| crystal | space group | system | theory | remark | result | lab value |
|---|---|---|---|---|---|---|
| stannite Cu2HgGeS4 | I-42m | Ga substituting for Cu, 1 in 10 | HSE06 | - | computed widest gap near the Fermi level 0.830 eV; computed gap between filled and empty levels 0.000 eV | undoped Cu2HgGeS4 (high-temperature orthorhombic, Pmn21): band gap 1.6 eV |
| ZnTe | P-3m1 | neutral Te vacancy, 36-atom cell | DD-r²SCANH | - | computed widest gap near the Fermi level 2.200 eV; computed gap between filled and empty levels 2.200 eV | undoped ZnTe (F-43m): band gap 2.39 eV (2 K) |
| beta-cristobalite silica | I-42d | Si-site Re, 1 of 16 replaced | PBEsol | - | computed widest gap near the Fermi level 3.131 eV; computed gap between filled and empty levels 0.739 eV | undoped SiO2 (phase not stated): band gap 9.0 eV (300 K) |
| digallium pentatelluride (Ga<sub>2</sub>Te<sub>5</sub>) | I4/m | Te-site Nb (3-fold site), 1 of 20 replaced | r2SCAN | - | computed widest gap near the Fermi level 0.265 eV; computed gap between filled and empty levels 0.265 eV | Ga2Te5 (I4/m): smallest direct gap 1.36 eV (film, optical absorption corrected for scattering) |
| SrV<sub>2</sub>P<sub>4</sub>O<sub>14</sub> | P-1 | O-site N (site 5 of 7), 1 of 28 replaced | r2SCAN | - | computed widest gap near the Fermi level 1.275 eV; computed gap between filled and empty levels 0.921 eV | - |
| Ba5B4O10F2 | C2/c | Si substituting for B (site 2 of 2), 1 in 8 | HSE06 | - | computed widest gap near the Fermi level 2.639 eV; computed gap between filled and empty levels 2.639 eV; net spin moment of the cell 1 μB; largest spin moment on one atom 0.087 μB | - |
| monoclinic Cu<sub>2</sub>SiS<sub>3</sub> | Cc | Cu-site Cr (site 1 of 2), Cr doping level: 25% | TPSSh | - | computed widest gap near the Fermi level 1.065 eV; computed gap between filled and empty levels 1.065 eV; net spin moment of the cell 5 μB; largest spin moment on one atom 4.101 μB | undoped Cu2SiS3 (Cc): band gap 2.56 eV (powder) |
| AgHS | Ama2 | S-site Se, 1 of 8 replaced | N12-SX | - | computed widest gap near the Fermi level 1.952 eV; computed gap between filled and empty levels 1.952 eV | - |
| KBiO2 | C2/c | Si substituting for Bi, 1 in 8 | HSE06 | doubtful: a hybrid seldom loses a moment, so this one has probably kept a false state from its start | computed widest gap near the Fermi level 2.619 eV; computed gap between filled and empty levels 0.000 eV; net spin moment of the cell 0.000 μB; largest spin moment on one atom 0.000 μB | - |
| wurtsalt ZnZrN<sub>2</sub> | - | - | GW (G₀W₀@HSE06) | - | computed widest gap near the Fermi level 3.211 eV; computed gap between filled and empty levels 3.211 eV | - |
| Mg<sub>2</sub>TaN<sub>3</sub> | C2/c | N-site Si (next to 3 Mg and 2 Ta), 1 of 24 replaced | DD-PBE0 | doubtful | computed widest gap near the Fermi level 1.112 eV | - |
| Rb<sub>2</sub>LaBiSe<sub>4</sub> | P2/m | Bi-site Zn, 1 of 4 replaced | HSE06 | - | computed widest gap near the Fermi level 1.365 eV; computed gap between filled and empty levels 1.365 eV; net spin moment of the cell 1 μB; largest spin moment on one atom 0.373 μB | - |